Simulation summary

crystal; functional; volume [Å³ per atom]; measured
stannite Cu2ZnSnS4; HSE; 20; Cu2ZnSnS4 (I-4): volume 20.02 Å³/atom (293 K, diffraction)